Computed values

Q: What does PBEsol give for hexagonal cadmium sulfide (P6_3mc) (at 10 GPa)?
A: The cell volume per atom is 22 Å3/atom.
In experiments on CdS (F-43m) at ambient pressure, the volume is 24.81 Å³/atom (diffraction).

Q: What does HSE06 give for orthorhombic HfTi2SiO8 (Cmm2) (at 4.5 GPa)?
A: The calculated direct band gap is 3.430 eV.